DFT results

CdHgTe2 in P3m1, 1 + 1 superlattice by PET-OMat-S+D3(BJ) (machine-learned potential) → shear modulus (Hill average) 12.61 GPa, Young's modulus (Hill average) 34.27 GPa, Poisson's ratio (Hill average) 0.359, longitudinal speed of sound in a polycrystal 2.914 km/s, transverse speed of sound in a polycrystal 1.367 km/s, elastic Debye temperature 140.1 K
hexagonal PtTe in P6₃/mmc, #194 by SevenNet-l3i5 (machine-learned potential) → volume 22.3 Å³ per atom [lab value: volume 19.93 Å³/atom (diffraction)]
rhombohedral ZrMgO₃ in R3c, #161 by r²SCAN (remark: doubtful) → hole mass (harmonic mean over directions) 2.939 m_e
monoclinic RhIrTi in P2/c, #13, superlattice with a 2 + 2 repeat by GGA-PBEsol → volume 14.2 Å³ per atom
orthorhombic BiGd₄SbO₄ in Pmmn, #59, superlattice with a 2 + 2 repeat by r²SCAN → density of states within about 0.4 eV of the Fermi level 0.126 states/eV per atom, spin polarisation near the Fermi level -3.31 %, shear modulus (Hill average) 35.01 GPa, Young's modulus (Hill average) 90.78 GPa, largest spin moment on one atom 6.911 μB, Poisson's ratio (Hill average) 0.297
hexagonal PbSnZr₆ in P-6m2, #187, superlattice with a 1 + 1 repeat by PET-OMat-S (machine-learned potential) → highest zone-centre vibration of the computed cell 184.6 cm⁻¹
tetragonal CuMoTi in P4/nmm, #129 by r²SCAN → lattice constant a 3.139 Å, lattice constant c 8.817 Å, density 7.927 g/cm³, mean distance to the nearest neighbour 2.625 Å, mean distance from Mo to its 14 nearest neighbours 2.886 Å
Zn2Si in Fm-3m by r²SCAN → highest zone-centre vibration of the computed cell 239.6 cm⁻¹, Poisson's ratio (Hill average) 0.332, longitudinal speed of sound in a polycrystal 4.837 km/s, transverse speed of sound in a polycrystal 2.424 km/s, elastic Debye temperature 317.6 K
monoclinic Ba₂Sr₂SbBiO in Cm, #8, superlattice with a 2 + 2 repeat by GGA-PBEsol → formation energy -1.56 eV per atom
orthorhombic GaAlPt₂Co₂Mn₂ in Pmn2₁, #31, superlattice with a 2 + 2 repeat by GGA-PBEsol → mean distance from Ga to its 8 nearest neighbours 2.567 Å
tetragonal Cd₂Nb₄TiZr in P-4m2, #115, superlattice with a 1 + 1 repeat by GGA-PBEsol → transverse speed of sound in a polycrystal 2.192 km/s, elastic Debye temperature 279.5 K
tetragonal NiPt₃Fe₂ in P4/mmm, #123 by AM05 → density of states within about 0.4 eV of the Fermi level 1.155 states/eV per atom, spin polarisation near the Fermi level -30.76 %, largest spin moment on one atom 2.919 μB
tetragonal GaInZnCu₄Mn in P4mm, #99, superlattice with a 2 + 2 repeat by GGA-PBEsol → density 8.673 g/cm³, mean distance to the nearest neighbour 2.583 Å, lattice constant a 4.019 Å, lattice constant c 13.25 Å, mean distance from Ga to its 12 nearest neighbours 2.641 Å, mean distance from In to its 12 nearest neighbours 2.728 Å
1T-MnSe₂ by LDA (VWN) → net magnetic moment 0.94 μB per atom [lab value: MnSe2 (P-3m1): saturation moment per atom 1.3 μB (monolayer, film, approximate, MBE-grown on GaSe-seeded GaAs)]
CoPtNiSi3 in R3m by PET-OMat-S (machine-learned potential) → volume 13.9 Å³ per atom
rhombohedral InZnAsSe in R3m, #160 by r²SCAN → formation energy -0.57 eV per atom